InAl3As2Sb2 (space group Cm) was studied in DFT (r2SCAN), where its bulk modulus B equals 60 GPa.

The (010) surface of CsRbPdSe2 (space group Imm2) (thickness t = 15.2 Å) was studied in DFT (r2SCAN), where its theoretical direct band gap equals 0.975 eV.

The point defect Vac_Br^{0} (next to 1 Cd and 2 V) in a sheet of V2CdBr6 (27-site supercell, all Δμ = 0 relative to the elemental phases) was studied in MACE-MPA-0 (machine-learned potential) (remark: not the ground state), where its E_form equals 2.7 eV.

Within DFT-PBEsol, the point defect Mo_I (site 2 of 4) in NaAuI4O12 (space group P1) (substituted fraction x = 1/8) (remark: doubtful) is found to have a theoretical max. energy gap near EF of 1.670 eV. In experiments on undoped NaAuI4O12 (P1), the band gap is 2.6 eV.